Computed values

Q: What does DFT-PBE give for the (100) surface of rutile TiO2 (P42/mnm) (11.6 Å film)?
A: The valence band maximum below the vacuum level is 7.62 eV.
When TiO2 (P42/mnm) is measured, the ionisation energy is 8.2 eV ((110) face).

Task: estimate the optB88-vdW result for an atomically thin sheet of ordered W0.5Mo0.5SSe (No. 6) (1 ML).
Answer: valence band maximum below the vacuum level 5.67 eV

Q: What does PBEsol+D3(BJ) give for 3C-AlN(110) surface (6.2 Å thick film)?
A: The valence band maximum below the vacuum level is 5.81 eV.
Measurements on AlN (P63mc) find an ionisation energy of 9.5 eV (air-exposed epitaxial film, unchanged after sputter and anneal, synchrotron ARUPS).

Task: estimate the PBE0@PBE result for GaP(110) surface (17.3 Å thick film).
Answer: valence band maximum below the vacuum level 6.08 eV
As measured, it has an ionisation energy of 5.95 eV ((110) face).

Task: estimate the HSEsol result for AlBN2(11-20) surface (No. 156) (10.0 Å thick film).
Answer: valence band maximum below the vacuum level 5.91 eV

Q: What does DFT-PBE give for CuInS2(11-20) surface (No. 194) (5.9 Å thick film)?
A: The valence band maximum below the vacuum level is 5.53 eV.
In the lab, CuInS2 (I-42d) shows an ionisation energy of 5.05 eV.

Task: estimate the DFT (LDA) result for an atomically thin sheet of tetradymite-type Sb2SeTe2 (No. 166) (3-layer).
Answer: valence band maximum below the vacuum level 4.94 eV

Task: estimate the DFT-PBE result for rocksalt BaO(110) surface (No. 225) (6.0 Å thick film).
Answer: valence band maximum below the vacuum level 2.48 eV
Experimentally, BaO (Fm-3m) has an ionisation energy of 5 eV (photoemission threshold).

Task: estimate the DFT-PBE result for the (111) surface of Cs2SnI6 (Fm-3m) (20.9 Å film).
Answer: valence band maximum below the vacuum level 5.70 eV
As measured, Cs2SnI6 (Fm-3m) has an ionisation energy of 5.94 eV (powder, 300 K, UPS).

Q: What does PBE+D3(BJ) give for corundum-type In2S3(0001) surface (11.7 Å thick film)?
A: The valence band maximum below the vacuum level is 6.86 eV.

Q: What does HSE06@PBE give for the (100) surface of HfO2 (Pca21) (5.2 Å film)?
A: The valence band maximum below the vacuum level is 8.63 eV.

Task: estimate the PBE0@PBE result for ordered Cd0.5Zn0.5Te(11-20) surface (No. 160) (8.9 Å thick film).
Answer: valence band maximum below the vacuum level 6.08 eV

Q: What does HSEsol give for a (11-20)-oriented film of CdGeN2 (slab thickness of about 8 Å, indexed in the ordered cell, Cd atoms nearest the surface replaced with Pb)?
A: The valence band maximum below the vacuum level is 5.41 eV.

Task: estimate the PW91 result for an atomically thin sheet of H2NiO2 (No. 164) (2-layer).
Answer: valence band maximum below the vacuum level 2.44 eV

Q: What does PBE0@PBE give for the (001) surface of rock-salt AgCl (Fm-3m) (11.2 Å film)?
A: The valence band maximum below the vacuum level is 7.21 eV.
In experiments on AgCl (Fm-3m), the ionisation energy is 7.55 eV (UPS).

Task: estimate the DFT-PBE result for the (10-10) surface of w-BN (P63mc) (4.4 Å film).
Answer: valence band maximum below the vacuum level 5.76 eV

Task: estimate the DFT-PBEsol result for ordered Mg0.5Zn0.5O(11-20) surface (No. 156) (8.2 Å thick film).
Answer: valence band maximum below the vacuum level 5.76 eV

Task: estimate the r²SCAN+rVV10 result for a sheet of 3R-WS2 (R3m) (2 layers) (remark: doubtful).
Answer: valence band maximum below the vacuum level 5.50 eV
In the lab, WS2 (R3m) shows an ionisation energy of 5.74 eV (film, 1 layer).

Q: What does DFT-r2SCAN give for the (11-20) surface of InGaNAs (P3m1) (5.6 Å film)?
A: The valence band maximum below the vacuum level is 5.34 eV.

Q: What does PBE+D3(BJ) give for an atomically thin sheet of MgAl2S4 (No. 166) (1 ML)?
A: The valence band maximum below the vacuum level is 5.32 eV.

Q: What does DFT-PBEsol give for the (11-20) surface of CdHgSTe (R3m) (4.4 Å film)?
A: The valence band maximum below the vacuum level is 5.46 eV.

Q: What does DFT (LDA) give for MgCd2SeTe2(11-20) surface (No. 156) (4.5 Å thick film)?
A: The valence band maximum below the vacuum level is 5.89 eV.

Task: estimate the DFT (LDA) result for the (001) surface of rock-salt LiBr (Fm-3m) (13.5 Å film).
Answer: valence band maximum below the vacuum level 6.69 eV

Task: estimate the PBE+D3(BJ) result for CsCd4P3(11-20) surface (No. 166) (10.9 Å thick film).
Answer: valence band maximum below the vacuum level 3.69 eV